Calculated properties

ordered PbS$_{0.8}$Se$_{0.2}$ [C2/m, no. 12] was studied in DFT-PBEsol (remark: doubtful), where its mean lattice thermal conductivity at 300 K equals 1.573 W/(m K) and its mean lattice thermal conductivity at 300 K with a single isotope of each element equals 1.574 W/(m K).
Mo$_2$W$_2$TiC$_5$ [P3m1, no. 156] was studied in DFT-PBEsol, where its bulk modulus equals 349 GPa.
ordered Cd$_{1.5}$Hg$_{0.5}$MnTe$_3$ [P3m1, no. 156] was studied in CAM-B3LYP (remark: not the ground state), where its largest spin moment on one atom equals 4.672 μB.
Zn$_2$Pd [P-3m1, no. 164] was studied in revTPSS, where its calculated band gap equals 0.0 eV.
SnNiAg$_2$ [P4/mmm, no. 123] was studied in hybrid DFT (HSE06), where its density of states within about 0.2 eV of the Fermi level equals 0.310 states/eV per atom and its mean Fermi velocity equals 10.29 10⁵ m/s.
Ti2RhN [R-3m] was studied in DFT (r2SCAN), where its energy of formation equals -1.3 eV per atom.
Within r²SCAN+rVV10, CrSiTe3 [R-3] (+0.8% uniaxial strain along [1-100]) is found to have a net moment of 0.6 μB per atom. Experimentally, unstrained CrSiTe3 (R-3) has a saturation moment per atom of 0.56 μB (single crystal, 2 K, vibrating sample magnetometry).
FrCs2I2Br [Cm] was studied in r²SCAN+SOC (remark: doubtful: it includes the strain energy of another functional's geometry), where its energy of formation equals -1.9 eV per atom.
BiHg$_4$Sb$_7$ [P3m1, no. 156] was studied in MACE-MPA-0 (machine-learned potential), where its energy of formation equals 0.0 eV per atom.
InAu$_2$Ca [P4/mmm, no. 123] was studied in hybrid DFT (HSE06), where its energy of formation equals -0.5 eV per atom.
Au$_2$AgNaSe$_2$ [C2/m, no. 12] was studied in r²SCAN+D3(BJ)-ATM, where its volume equals 26 Å³ per atom.
YCdRbBr$_5$Cl [P1, no. 1] (+2% strain along [001], no Poisson relaxation) was studied in DFT (r2SCAN), where its lowest optical phonon at the zone centre (negative if imaginary) equals 34.21 cm⁻¹, its mean electronic relative permittivity equals 2.828 and its long-wavelength refractive index (mean over directions) equals 1.682.
Within SCAN, TaV$_2$ [P-3m1, no. 164] is found to have a density of states within about 0.2 eV of the Fermi level of 1.580 states/eV per atom and a mean Fermi velocity of 2.910 10⁵ m/s.
NiZr$_3$N [Cmcm, no. 63] was studied in PBEsol+DMFT, where its largest lasting moment of a d shell in the paramagnet equals 0.045 μB, its largest instantaneous moment of a d shell equals 1.057 μB and its mass enhancement of the quasiparticles equals 1.069.
Within DFT-PBEsol, Ga$_2$Ni$_4$HfY [P-6m2, no. 187] is found to have a bulk modulus of 135 GPa.
Within hybrid DFT (HSE06), PdNiCo$_4$Fe$_6$ [C2/m, no. 12] (remark: doubtful: it relaxed to a cell whose proportions differ from the given one's by over 8%) is found to have a calculated band gap of 0.0 eV.
Tl$_3$NaBr$_4$ [Cmmm, no. 65] was studied in MACE-MPA-0 (machine-learned potential), where its volume equals 36 Å³ per atom.
ordered Ga$_{0.4}$Al$_{0.6}$N [I4/mmm, no. 139] was studied in PET-OMAD-S (machine-learned potential), where its mean lattice thermal conductivity at 300 K equals 21.06 W/(m K), its lattice thermal conductivity across the c axis at 300 K equals 22.94 W/(m K) and its mean lattice thermal conductivity at 300 K with a single isotope of each element equals 21.16 W/(m K).
B$_2$NP [Pmc2$_1$, no. 26] (under biaxial strain of +1.2% in the (001) plane) was studied in DFT-PBEsol, where its calculated smallest direct gap equals 0.816 eV.
Within SevenNet-0 (machine-learned potential), HgNaRbF$_6$ [P312, no. 149] is found to have a lowest optical phonon at the zone centre (negative if imaginary) of 44.65 cm⁻¹.
NiRhSrBaO$_6$ [F-43m, no. 216] was studied in DFT (r2SCAN) (remark: without LO-TO splitting), where its top optical phonon equals 666 cm⁻¹.
Within hybrid DFT (HSE06), PdPt$_3$Y$_2$Si$_2$ [P3m1, no. 156] (remark: doubtful: it includes the strain energy of another functional's geometry) is found to have an energy of formation of -1.2 eV per atom.
ordered In$_{0.75}$Al$_{0.25}$Sb [Pm, no. 6] was studied in revPBE0, where its calculated smallest direct gap equals 1.295 eV.
Within HSE12, AgCdTa [P4/nmm, no. 129] is found to have a calculated band gap of 0.0 eV.